Calculated properties

r2SCAN run on Cu₂BeSiSe₄ [Pc] finished: G = 38 GPa, Young's modulus = 98 GPa
r2SCAN run on Sc₃TaB₆ [Amm2] finished: G = 191 GPa, Young's modulus = 433 GPa
r2SCAN run on YNb₃O₆ [R32] finished: G = 99 GPa, Young's modulus = 249 GPa
r2SCAN run on Na3MgHgSbO6 [C2] finished: G = 49 GPa, Young's modulus = 125 GPa
r2SCAN run on Co₅Pt [Cmmm] finished: G = 105 GPa, Young's modulus = 270 GPa
r2SCAN run on Ti₂O₂N [Pmmn] finished: G = 113 GPa, Young's modulus = 287 GPa
r2SCAN+rVV10 run on ZnBe₂Te₃ [Cmc2₁] finished: G = 36 GPa, Young's modulus = 88 GPa
r2SCAN+rVV10 run on SnSbTe [P3m1] finished: G = 24 GPa, Young's modulus = 59 GPa
r2SCAN run on rock-salt ZrAs finished: G = 68 GPa, Young's modulus = 172 GPa
r2SCAN run on layered perovskite Sr2RuO4 [I4/mmm] finished: G = 78 GPa, Young's modulus = 199 GPa; vs lab value: shear modulus 66.8 GPa (a Voigt average, at room temperature, from the elastic constants, on a single crystal)
r2SCAN run on Co₄GaAl₃ [Im3̄m] finished: G = 127 GPa, Young's modulus = 308 GPa
r2SCAN run on FeCo₃ [P4/mmm] finished: G = 109 GPa, Young's modulus = 277 GPa
r2SCAN run on Mn5Sc2S8 [I-4m2] finished: G = 15 GPa, Young's modulus = 39 GPa
r2SCAN+rVV10 run on Sc2GaAl [Fm-3m] finished: G = 42 GPa, Young's modulus = 107 GPa
r2SCAN run on D1a WNi₄ finished: G = 106 GPa, Young's modulus = 279 GPa; vs lab value: WNi4 (alloy, Fm-3m): Young's modulus 253 GPa (film, nanoindentation)
r2SCAN run on Ba₆ThO₈ [Fm3̄m] finished: G = 37 GPa, Young's modulus = 94 GPa
PBEsol run on CaTi3N4 [R-3m] finished: G = 172 GPa, Young's modulus = 416 GPa
r2SCAN+rVV10 run on LiSi₃As₃ [Pbam] finished: G = 23 GPa, Young's modulus = 57 GPa
r2SCAN run on CsErO₂ [I4̄2d] finished: G = 15 GPa, Young's modulus = 40 GPa
r2SCAN run on NaCaTiTaO₆ [Pc] finished: G = 95 GPa, Young's modulus = 237 GPa
r2SCAN+rVV10 run on Sr₃Ca₆Sn₂GeS₁₂ [P3m1] finished: G = 31 GPa
r2SCAN run on K₈LiTe [P3̄m1] finished: G = 2 GPa, Young's modulus = 6 GPa
r2SCAN run on Mn₂FeNiB₂ [Fmm2] finished: G = 156 GPa, Young's modulus = 384 GPa
r2SCAN run on TiSn₇O₁₆ [Immm] finished: G = 100 GPa, Young's modulus = 259 GPa